Computed values

| compound | space group | system | lab value | theory | remark | work function [eV] |
|---|---|---|---|---|---|---|
| 1T-TaS₂ | - | 2D sheet, 4-layer-thick film | TaS2 (P-3m1): work function 5.2 eV | DFT (LDA) | - | 5.35 |
| PtPdSi | P-62m | (10-10) surface, 11.1 Å film | - | DFT-PBEsol | - | 4.95 |
| HfSn | P213 | (001) surface, 8.4 Å film | - | DFT-PBEsol | - | 3.96 |
| CoFe₂Mn | P3m1, No. 156 | (112̄0)-oriented surface, film thickness 7.3 Å | - | DFT-PBEsol | doubtful | 4.55 |
| BeAu | P2₁3, No. 198 | (001)-oriented surface, film thickness 11.6 Å | - | DFT (LDA) | - | 5.05 |
| Mo3CrN4 | P-3m1 | (10-10) surface, 4.9 Å film | - | DFT-r2SCAN | doubtful | 4.82 |
| Pt2Mo-type Ni₂V | Immm, No. 71 | (001)-oriented surface, film thickness 7.5 Å | - | DFT-PBE | - | 4.55 |
| MoWTa | Fmm2, No. 42 | (010)-oriented surface, film thickness 6.9 Å | - | DFT-PBE | - | 4.73 |